Q: What does HSE06 hybrid DFT give for Fe5 Ge1 [Cmmm]?
A: The density of states within about 0.2 eV of the Fermi level is 0.259 states/eV per atom, the spin polarisation near the Fermi level is -12.38 % and the largest spin moment on one atom is 3.096 μB.

Q: What does optPBE-vdW give for Mg2 S4 Zr1 [C2/m]?
A: The formation energy is -1.60 eV per atom.

Q: What does GGA-PBEsol give for Al1 Cs1 I6 Sr1 [P312]?
A: The elastic constant C33 is 8.26 GPa, the elastic constant C44 is 4.18 GPa, the Poisson's ratio (Hill average) is 0.370, the longitudinal speed of sound in a polycrystal is 1.829 km/s, the transverse speed of sound in a polycrystal is 0.830 km/s and the elastic Debye temperature is 76.10 K.

Experimentally, unstrained Cu2HgI4 (I-42m) has a volume of 32.45 Å³/atom (diffraction).
Q: What does MACE-MPA-0+D3(BJ) (machine-learned potential) give for β-copper mercury iodide (+1.5% uniaxial strain parallel to [001])?
A: The volume is 32.3 Å³ per atom.

Task: estimate the r2SCAN meta-GGA result for stannite-type copper zinc tin sulfide (-1.5% uniaxial strain parallel to [100]).
Answer: calculated band gap 0.32 eV

Task: estimate the GGA-PBEsol result for YScZn4 [C2/m].
Answer: elastic Debye temperature 305.5 K

Q: What does HSE06+D3 give for C3 F1 N1 [P2_1/m]?
A: The calculated band gap is 6.00 eV.

Task: estimate the HSE06 hybrid DFT result for Au2 Br6 La1 Rb1 [R3].
Answer: calculated smallest direct gap 1.223 eV

Task: estimate the HSE06 hybrid DFT result for Al2 Ta1 Ti1 [Cmmm].
Answer: density of states within about 0.2 eV of the Fermi level 0.402 states/eV per atom and mean Fermi velocity 6.515 10⁵ m/s

Q: What does HSE06 hybrid DFT give for hexagonal InFeO3 (at p = 12 GPa) (remark: not the ground state; doubtful)?
A: The calculated band gap is 1.92 eV.

Experimentally, Sc2Te3 (Fddd) has a volume of 29.41 Å³/atom (298 K, diffraction).
Task: estimate the r2SCAN meta-GGA result for scandium(III) telluride [P2_1/m].
Answer: volume 30.7 Å³ per atom

Task: estimate the LDA (VWN) result for I4 In2 Se1 [I4/mmm].
Answer: hole mass (harmonic mean over directions) 0.381 m_e

Task: estimate the HSE06 hybrid DFT result for CaHfSiO5 [C2/c].
Answer: calculated band gap 6.75 eV

Q: What does r2SCAN meta-GGA give for Ba2 Rh1 Ru1 Sn2 [P-4m2]?
A: The density of states within about 0.2 eV of the Fermi level is 0.629 states/eV per atom, the shear modulus (Hill average) is 21.81 GPa, the Young's modulus (Hill average) is 54.68 GPa, the elastic constant C11 is 101.8 GPa, the elastic constant C12 is 38.62 GPa and the elastic constant C13 is 18.94 GPa.

Task: estimate the SOGGA11 result for Pb5 Se7 [C2/m].
Answer: formation energy -0.20 eV per atom

Task: estimate the BEEF-vdW result for As4 B3 In1 [P-4m2].
Answer: lowest optical phonon at the zone centre (negative if imaginary) 46.16 cm⁻¹